Calculated properties

Experimentally, CoIn2 (Fddd) at ambient pressure has a volume of 18.46 Å³/atom (diffraction). Within PBEsol, CoIn2 [No. 180] (pressurized to 7.5 GPa) is found to have an atomic volume of 17 A^3/atom.
Within r2SCAN, LiSc2CSn [P4/mmm] is found to have an atomic volume of 18 A^3/atom.